crystal & space group & case & measured & functional & remark & result \\
\hline
AgCuIn4 & I422 & - & - & PBE+D3 & doubtful: it includes the strain energy of another functional's geometry & heat of formation -0.02 eV atom⁻¹ \\
TaSnSe4 & P2/m & sheet, 2 layers & - & optB88-vdW & - & electron work function 5.73 eV \\
TiNiGe (100) & Pnma & 9.2 Å film & - & DFT-PBE & - & computed electronic band gap 0.00 eV \\
V2TaNbS8 & Immm & - & - & MACE-MPA-0 (machine-learned potential) & - & highest Gamma-point phonon wavenumber of the calculated cell 359.2 cm-1 \\
KFe2S3 & Cmcm & Cl-for-S substitution (Cl(S)) (4-fold site), 1 in 12 & - & DFT-PBEsol & doubtful & unit-cell edge length a 8.864 Å; b lattice parameter 10.89 Å; cell length c 5.113 Å; avg. dopant–NN distance (4 neighbors) 2.405 Å; ΔV/V (per-atom volumes) 6.415 % \\
In & I4/mmm & - & volume 25.49 Å³/atom (diffraction) & PET-OMAD-S (machine-learned potential) & doubtful: it relaxed to a cell whose proportions differ from the given one's by over 8% & cell volume per atom 25.6 Å^3/atom \\
LaMnAs & P4/nmm & - & - & r²SCAN+rVV10 & doubtful: it includes the strain energy of another functional's geometry & heat of formation -0.74 eV atom⁻¹ \\
ordered W0.5Mo0.5Si2 & - & (100) film, about 8 Å thick ({001} on the underlying tetragonal axes) & - & DFT-r2SCAN & - & density of states within about 0.2 eV of the Fermi energy 0.417 states/eV per atom \\
ordered Cd0.5Zn0.5Te & I-42d & - & - & DFT-PBEsol & - & unit-cell edge length a 6.301 Å; cell length c 12.49 Å; mass per unit volume 5.802 g/cm³; mean nearest-neighbour distance 2.679 Å; shortest interatomic distance 2.636 Å \\
AlTaO4 (001) & P2/c & 9.8 Å film & - & SCAN & - & conduction band minimum below the vacuum level 3.67 eV \\
B2CTe & R3m & Se-for-Te substitution (Se(Te)), 1 in 7 & - & rVV10 & doubtful & cell length c 18.54 Å \\
2H-WTe2 & P63/mmc & sheet, 4 layers & - & revPBE & - & conduction band minimum below the vacuum level 3.53 eV \\